DFT results

Compound	Symmetry	experiment	Method	Result
cubic CrEuO3	Pm-3m	-	DFT-PBE	energy of formation -2.49 eV/atom
LiAuO2	C2/m	-	r2SCAN+rVV10	bulk modulus 88 GPa
monoclinic Br5KLi4	Cc	-	DFT-r2SCAN	energy of formation -1.75 eV/atom
Li2ZnO2	I-42d	-	r2SCANh	net moment 0.00 μB/atom
cubic SnV3	Pm-3n	-	DFT-r2SCAN	density 7.10 g/cm³; cohesive energy 4.47 eV/atom; states at Fermi level 0.18 per eV per atom
luzonite AsCu3S4	-	AsCu3S4 (Pmn21): volume 18.37 Å³/atom (diffraction)	r2SCAN+rVV10	volume 17.9 Å³/atom
hexagonal Fe3Li2O8Sb	P6_3mc	-	r2SCAN+U	density 4.87 g/cm³; energy above competing phases 16 meV/atom
cubic OsTi3	Pm-3n	-	DFT-r2SCAN	volume 15.6 Å³/atom
trigonal CoCuTi2	P3m1	-	DFT-r2SCAN	largest atomic moment 1.54 μB; magnetisation 0.00 T; size of the spin polarisation at Fermi level 50 %
ReCl5	C2/c	-	r2SCAN+rVV10	volume 23.9 Å³/atom
ReBeB	Pnma	-	DFT-PBE	bulk modulus 291 GPa
trigonal Eu2H2S	P-3m1	-	DFT-r2SCAN	density 5.93 g/cm³; energy above competing phases 20 meV/atom; cohesive energy 3.77 eV/atom; states at Fermi level 0.54 per eV per atom
sulvanite-type Cu3Se4Ta	-	-	DFT-r2SCAN	volume 22.8 Å³/atom
chalcopyrite-type CuFeSe2	-	-	DFT-r2SCAN	largest altermagnetic splitting 0.18 eV; lead of the best altermagnetic order over the best other 58.6 meV per magnetic atom
orthorhombic N2TaW	Pmmn	-	DFT-r2SCAN	bulk modulus 362 GPa
Cs2SrMgF6	Fm-3m	-	DFT-PBE	energy of formation -3.32 eV/atom